DFT results

Compound & Space group & Case & Theory & Remark & Maximum zone-center phonon frequency (no LO-TO splitting) [cm^-1] & lab value \\
\hline
rhombohedral ordered AlP$_{0.5}$As$_{0.5}$ & R3m & - & MACE-MPA-0+D3(BJ) (machine-learned potential) & without LO-TO splitting & 412 & - \\
orthorhombic PdNi$_{6}$In$_{5}$ & Imm2 & - & SevenNet-l3i5 (machine-learned potential) & without LO-TO splitting & 252 & - \\
hexagonal W$_{3}$HfS$_{8}$ & P-6m2 & - & GFN1-xTB (tight binding) & without LO-TO splitting & 425 & - \\
trigonal ScAlAs$_{2}$ & P3m1 & - & r2SCAN & without LO-TO splitting & 333 & - \\
cubic ordered Si$_{0.375}$Ge$_{0.625}$ & P-43m & +0.5% (001) biaxial strain & Tersoff (force field) & without LO-TO splitting & 437 & - \\
hexagonal ordered Mn$_{2}$Ga$_{0.5}$Al$_{0.5}$C & P-6m2 & - & SevenNet-0 (machine-learned potential) & without LO-TO splitting & 511 & - \\
tetragonal ordered Sc$_{0.75}$In$_{0.25}$N & P4/mmm & +1% uniaxial deformation along [100] & PBEsol & without LO-TO splitting & 615 & - \\
wurtzite InSb & P63mc & - & PBE & without LO-TO splitting & 166 & InSb (zinc blende, F-43m): highest zone-centre phonon = 180 cm⁻¹ (Raman spectroscopy) \\